ZrTaC<sub>2</sub> (Pmm2, No. 25), under biaxial strain of +1% in the (010) plane by DFT (PBE) => cell parameter a 2.924 Å, b lattice parameter 3.134 Å, unit-cell edge length c 5.571 Å, density 9.635 g cm⁻³, ⟨d<sub>NN</sub>⟩ 2.293 Å, shortest Ta–X distance (X in the first shell) 2.249 Å
InFeO<sub>3</sub> (R32, No. 155), +3% uniaxial deformation along [0001] by DFT (PBE) => cell parameter a 5.300 Å, unit-cell edge length c 14.70 Å, density 6.093 g cm⁻³, ⟨d<sub>NN</sub>⟩ 2.053 Å, shortest Fe–X distance (X in the first shell) 1.994 Å, maximum distance from Fe to its first-shell neighbors 2.161 Å
cubic perovskite YAlO3 (Pm-3m) by DFT (PBE) => cell parameter a 3.713 Å, density 5.317 g cm⁻³, ⟨d<sub>NN</sub>⟩ 2.010 Å; vs experiment: YAlO3 (perovskite, Pnma): density 5.35 g/cm³ (from unit-cell volume)
WTiC (Pna2<sub>1</sub>, No. 33), under biaxial strain of +1.5% in the (001) plane by DFT (PBE) => cell parameter a 5.337 Å, b lattice parameter 6.126 Å, unit-cell edge length c 4.721 Å, density 10.49 g cm⁻³, ⟨d<sub>NN</sub>⟩ 2.122 Å, shortest W–X distance (X in the first shell) 2.118 Å
hcp Co (P63/mmc), -1.2% biaxial strain in the (0001) plane by DFT (PBEsol) => cell parameter a 2.425 Å, unit-cell edge length c 3.987 Å, density 9.638 g cm⁻³, ⟨d<sub>NN</sub>⟩ 2.425 Å, shortest Co–X distance (X in the first shell) 2.425 Å, maximum distance from Co to its first-shell neighbors 2.436 Å; vs experiment: unstrained Co (hcp, P63/mmc): a = 2.51 Å (298 K); unstrained Co (hexagonal, P63/mmc): density 8.92 g/cm³
MgVAsO<sub>6</sub> (Cm, No. 8), +0.75% uniaxial deformation along [001] by DFT (r2SCAN) => cell parameter a 9.505 Å, b lattice parameter 3.589 Å, unit-cell edge length c 6.627 Å, density 3.718 g cm⁻³, ⟨d<sub>NN</sub>⟩ 1.734 Å, shortest As–X distance (X in the first shell) 1.652 Å
ordered BiSbSe<sub>1.5</sub>S<sub>0.5</sub>Te (Pm, No. 6) by PBE+D3(BJ) => cell parameter a 7.175 Å, b lattice parameter 4.144 Å, unit-cell edge length c 9.823 Å, density 6.949 g cm⁻³, ⟨d<sub>NN</sub>⟩ 2.852 Å
TiCo6Ge6 (P6/mmm), +1% biaxial strain in the (11-20) plane by DFT (PBEsol) => cell parameter a 4.991 Å, unit-cell edge length c 7.717 Å, density 8.421 g cm⁻³, ⟨d<sub>NN</sub>⟩ 2.435 Å, shortest Ge–X distance (X in the first shell) 2.394 Å, maximum distance from Ge to its first-shell neighbors 2.579 Å
Cu<sub>3</sub>TaAs<sub>2</sub>I<sub>2</sub> (Cmm2, No. 35), under biaxial strain of -1.5% in the (010) plane by DFT (PBEsol) => cell parameter a 7.950 Å, b lattice parameter 8.250 Å, unit-cell edge length c 5.712 Å, density 6.872 g cm⁻³, ⟨d<sub>NN</sub>⟩ 2.437 Å, shortest Cu–X distance (X in the first shell) 2.364 Å
BiSb<sub>3</sub>SeTe<sub>5</sub> (Cm, No. 8), under biaxial strain of -1.5% in the (100) plane by PBE+D3(BJ) => cell parameter a 20.30 Å, b lattice parameter 4.192 Å, unit-cell edge length c 7.260 Å, density 6.993 g cm⁻³, ⟨d<sub>NN</sub>⟩ 2.997 Å, shortest Bi–X distance (X in the first shell) 3.054 Å
lithium orthotitanate (Cmcm, No. 63) by DFT (PBEsol) => cell parameter a 7.891 Å, b lattice parameter 7.376 Å, unit-cell edge length c 6.109 Å, density 2.608 g cm⁻³, ⟨d<sub>NN</sub>⟩ 1.878 Å, shortest O–X distance (X in the first shell) 1.824 Å
AlNbAs<sub>2</sub>Cl<sub>2</sub> (P2/m, No. 10), P = 2 GPa by r2SCAN+D3(BJ) => cell parameter a 6.018 Å, b lattice parameter 2.993 Å, unit-cell edge length c 6.614 Å, density 4.788 g cm⁻³, ⟨d<sub>NN</sub>⟩ 2.518 Å, shortest Al–X distance (X in the first shell) 2.534 Å
NbP (I41md) by DFT (PBEsol) => cell parameter a 3.317 Å, unit-cell edge length c 11.30 Å, density 6.616 g cm⁻³, ⟨d<sub>NN</sub>⟩ 2.518 Å, shortest P–X distance (X in the first shell) 2.518 Å, maximum distance from P to its first-shell neighbors 2.524 Å; vs experiment: a = 3.33, c = 11.38 Å (NbAs type), density 6.5 g/cm³ (tetragonal, 298 K)
TiFeTe<sub>4</sub> (P2/m, No. 10) by rVV10 => cell parameter a 6.404 Å, b lattice parameter 3.843 Å, unit-cell edge length c 6.442 Å, density 6.433 g cm⁻³, ⟨d<sub>NN</sub>⟩ 2.686 Å, conventional unit cell angle β 90.77 deg
y-YPS, +1% uniaxial deformation along [100] by DFT (PBEsol) => cell parameter a 5.083 Å, b lattice parameter 8.004 Å, unit-cell edge length c 7.321 Å, density 4.083 g cm⁻³, ⟨d<sub>NN</sub>⟩ 1.730 Å, shortest O–X distance (X in the first shell) 1.615 Å; vs experiment: Y2Si2O7 (P21/m): a = 5.036, b = 8.065, c = 7.327 Å (single crystal, single-crystal X-ray diffraction, on the paper's own axes); unstrained Y2Si2O7 (phase not stated): density 4.06 g/cm³
Si4C3Ge (P-4m2) by DFT (PBEsol) => cell parameter a 3.208 Å, unit-cell edge length c 9.591 Å, density 3.719 g cm⁻³, ⟨d<sub>NN</sub>⟩ 1.958 Å